First-principles data

| compound | space group | case | method | remark | workfunction [eV] | lab value |
|---|---|---|---|---|---|---|
| fcc elemental tin | - | (110) facet, t_film = 6.8 Å | r2SCAN | - | 4.1 | Sn (I41/amd): work function = 4.35 eV |
| Ni4GeSi | - | (010) film, about 10 Å thick (on the ordered crystal's own axes), with Ti for the outermost Ge | PBEsol | - | 3.5 | - |
| NiCoGeSi | Pmc2_1 | (010) facet, t_film = 17.5 Å | PBEsol | - | 4.4 | - |
| Pt2Mo | Immm | (010) facet, t_film = 9.8 Å | PBEsol | - | 5.0 | - |
| TiSSe | - | neutral Se-site vacancy in a sheet, 36-atom supercell | LDA | doubtful | 5.6 | - |
| Pt2Si3 | P63/mmc | (0001) surface, 18.2 Å film | PBE | - | 4.3 | - |
| marcasite-type nickel diarsenide | - | (100) facet, t_film = 7.0 Å | PBEsol | - | 4.9 | - |
| ordered W0.5Mo0.5Si2 | - | thin (010)-oriented layer, ~8 Å slab cut parallel to {001} of the tetragonal parent structure, with As occupying the outermost Si sites | revPBE+SOC | - | 4.7 | - |
| Al3Li | - | thin (100)-oriented layer, ~10 Å thick, outermost Al replaced by Pb | PBE | - | 3.7 | - |
| pyrite-type copper diselenide | - | (001) facet, t_film = 9.0 Å | PBE | - | 5.1 | - |
| Sn5Li2 | P4/mbm | (100) facet, t_film = 10.2 Å | RPBE | - | 3.7 | - |
| ZnFe2LiAs2 | Pmma | (110) facet, t_film = 3.8 Å | rVV10 | doubtful | 4.4 | - |
| WMo | Cmme | (010) surface, 8.9 Å film | PBEsol | - | 4.8 | - |
| BiSbTe3 | - | Sn substitutional on Sb in a sheet, 1-in-4 replacement | PBEsol | - | 4.9 | - |
| Ni3S2 | - | (10-11) film, about 12 Å thick | AM05 | - | 4.3 | - |
| FeCo2Si | Fm-3m | (110) surface, 7.8 Å film | PBE | - | 4.8 | - |
| Rh3Te4 | C2/m | (001) surface, 11.8 Å film | AM05 | - | 4.7 | - |
| rock salt titanium(IV) carbide | Fm-3m | (001) facet, t_film = 10.7 Å | PBE | - | 4.6 | work function = 3.8 eV ((001) face, experiment quoted from Oshima et al.) |
| 2-manganese tetraphosphide | - | (010) facet, t_film = 16.1 Å | PBEsol | doubtful | 5.2 | - |
| fluorite-type cobalt disilicide | - | (111) facet, t_film = 18.6 Å | PBEsol | - | 5.1 | CoSi2 (Fm-3m): work function = 4.4 eV |
| NiZr | - | thin (001)-oriented layer, ~8 Å thick, outermost Ni replaced by Al | LDA | - | 4.2 | - |
| Y6I5Cl | - | two-dimensional (2D) nanosheet | r2SCAN | - | 4.4 | - |
| titanium digermanide | - | thin (010)-oriented layer, ~11 Å thick, outermost Ge replaced by Si | PBEsol | - | 4.6 | - |
| WNbCN | P3m1 | (11-20) facet, t_film = 7.3 Å | r2SCAN | - | 4.4 | - |